Calculated properties

## trigonal SrIrRhO6 [P312, trigonal]
DFT-LDA results
magnetic moment per atom: 0.0 μ_B/atom

## CoIn [Pm-3m]
LAK results
magnetic moment per atom: 0.6 μ_B/atom

## tetragonal Mn2Co4Al3In3 [I4/mmm, tetragonal]
DFT-LDA results
magnetic moment per atom: 0.4 μ_B/atom

## spinel MgV2O4 [Fd-3m], +2% biaxial strain in the (001) plane
HSE results
remark: not the ground state
magnetic moment per atom: 0.6 μ_B/atom

## rhombohedral NiSnF6 [R-3, rhombohedral]
DFT-LDA results
magnetic moment per atom: 0.2 μ_B/atom

## Zr2Cu3Si [R-3m]
N12 results
remark: doubtful: a missing or small moment may come from starting with too little spin, or none
magnetic moment per atom: 0.0 μ_B/atom

## tetragonal TaNi2Cu [I-4m2, tetragonal], on the lattice of ZrNi2Cu
DFT-LDA results
magnetic moment per atom: 0.0 μ_B/atom

## cubic Gd3GaO [Pm-3m, cubic]
PBEsol+U results
remark: not the ground state
magnetic moment per atom: 4.4 μ_B/atom

## ZrMn2O6 [P-31m], at 2.5 GPa
r2SCAN+rVV10 results
remark: not the ground state
magnetic moment per atom: 0.7 μ_B/atom

## tetragonal Nb2RuNi [P4/mmm, tetragonal], on the lattice of W2RuNi
r²SCAN results
magnetic moment per atom: 0.0 μ_B/atom

## rhombohedral BaRuF6 [R-3m, rhombohedral]
r²SCAN results
magnetic moment per atom: 0.2 μ_B/atom

## NiZrF6 [Fm-3m], +1.5% biaxial strain in the (001) plane, other dimensions held
PBE0-1/3 results
magnetic moment per atom: 0.2 μ_B/atom

## cubic HfCo2Ga [Fm-3m, cubic], -2% uniaxial strain along [111]
r²SCAN results
magnetic moment per atom: 0.3 μ_B/atom
lab value: unstrained HfCo2Ga (Fm-3m): saturation moment per atom 0.15 μB

## Mn2GeSe4 [Cmmm]
optB86b-vdW+SOC results
remark: not the ground state
magnetic moment per atom: 0.0 μ_B/atom

## orthorhombic LaMn2Ge2 [Fmmm, orthorhombic]
GGA-PBEsol results
magnetic moment per atom: 0.8 μ_B/atom
lab value: LaMn2Ge2 (ThCr2Si2 type, I4/mmm): saturation moment per atom 0.6 μB (powder, 4.2 K, at 20 kOe, Faraday method)

## tetragonal Ni5Au [P4/mmm, tetragonal]
GGA-PBEsol results
magnetic moment per atom: 0.5 μ_B/atom